When NiSiP₂ (space group No. 46) is calculated with GGA-PBEsol, the average DOS within approximately ±0.4 eV of the Fermi level is 0.470 states/eV per atom.
When AlIrU (space group No. 189) is calculated with LDA, the average DOS within approximately ±0.2 eV of the Fermi level is 1.729 states/eV per atom, the spin polarization around the Fermi energy is 50.55 % and the largest on-site spin moment is 1.223 μ_B. When it is measured, the ordered moment is 0.93 μB (for U, neutron diffraction).
We ran PBEsol+D3 on Ga₇P₅Sb₂ (space group No. 160) (-1.5% biaxial strain in the (10-10) plane) and found that its calculated band gap is 0.00 eV.
We ran HSE06 on Pt₂CoW₂Si₄ (space group No. 156) and found that its formation enthalpy is 0.05 eV per atom.